crystal	symmetry	measured	functional	bulk modulus [GPa]
Sm₃AgSiS₇	P6₃, #173	-	r2SCAN	74
IrS₄	P2₁/c, #14	-	r2SCAN+rVV10	49
CsMoHP₂O₉	P2₁/c, #14	-	r2SCAN	21
BaSeS₂	C2/c, #15	-	r2SCAN+rVV10	20
La₂Ga₃Si	P-6m2, #187	-	r2SCAN	78
Mg7TiH16	Fm-3m	-	r2SCAN	68
Ti8C3ON4	R-3m	-	r2SCAN	275
TiO(IO₃)₂	Cmc2₁, #36	-	r2SCAN+rVV10	41
Ta₂W₃	P4/mmm, #123	-	r2SCAN	271
Hf₃Ti₃GaSb₂	P-62m, #189	-	r2SCAN	128
Bi2Ga4O9	Pbam	bulk modulus = 102 GPa (synchrotron powder XRD in diamond anvil cell)	r2SCAN	104
Ta3Nb2W4	C2/m	-	r2SCAN	242
Ta₂Fe₃Ga	P6₃/mmc, #194	-	r2SCAN	188
Mg₂PdIn	P4/mmm, #123	-	r2SCAN	65
Sr₃LaNb₃O₁₂	R3, #146	-	r2SCAN	128
YScCu₁₀	Pmmm, #47	-	r2SCAN	128